First-principles data

compound  symmetry  system  functional  remark  result  measured
HfTiV$_{2}$Si$_{4}$  Pm  -  PET-OMat-S (machine-learned potential)  -  average volume per atom 14.7 Å3/atom  -
Heusler AuCuZn$_{2}$  -  +2% [111] uniaxial strain  SevenNet-l3i5 (machine-learned potential)  -  ΔE vs. the undeformed cell 0.946 meV atom⁻¹; σ (uniaxial, tension positive) 0.987 GPa  -
LaCuSTe  P2$_{1}$/c  -0.75% biaxial strain parallel to (010)  PBEsol  -  calculated direct band gap 0.317 eV  -
Sc$_{2}$In$_{3}$AlN$_{6}$  Fmmm  -  r2SCAN  -  maximum first-shell bond length around indium 2.283 Å  -
KScZr2O6  Amm2  -  MACE-MPA-0+D3(BJ) (machine-learned potential)  -  G$_{Hill}$ 48.97 GPa; Young's modulus (Voigt–Reuss–Hill average) 130.4 GPa; Poisson's ratio (Voigt–Reuss–Hill average) 0.332; speed of sound (longitudinal, polycrystalline) 6.839 km s⁻¹; v$_{t}$ (polycrystal) 3.431 km s⁻¹; Debye temperature derived from elastic moduli 470.1 K  -
BaTi2HfO6  P4/mmm  at 16 GPa  MACE-MPA-0 (machine-learned potential)  -  average volume per atom 11.3 Å3/atom  -
cubic LaAlO$_{3}$  -  -3% biaxial strain parallel to (110)  PET-OMat-S (machine-learned potential)  -  average volume per atom 10.6 Å3/atom  unstrained LaAlO3 (Pm-3m): volume = 11.11 Å³/atom (diffraction)
GaSbAs2  P-4m2  -  PBE  -  DOS within ~0.2 eV of E$_{F}$ 0.478 states/eV per atom; avg. Fermi velocity v$_{F}$ 5.435 10⁵ m/s  -
B2PN  P-4m2  -0.8% biaxial strain in the (001) plane  PBEsol  -  lattice strain perpendicular to the (001) planes 0.376 %  -
MgZnO2  Cm  -  rigid-ion Morse (force field)  -  average volume per atom 11.8 Å3/atom  -
Hf3GeO8  Pmm2  -  PBEsol  doubtful  harmonic mean of the directional hole effective masses 1.735 m_0  -
MnFePtNi$_{5}$  P4/mmm  -1% biaxial strain parallel to (100)  PBEsol  -  unit-cell edge length c 7.041 Å; density 10.94 g/cm³; mean NN distance 2.485 Å; shortest Ni–neighbor distance in the first coordination shell 2.464 Å; maximum first-shell bond length around nickel 2.568 Å; lattice strain perpendicular to the (100) planes 1.135 %  -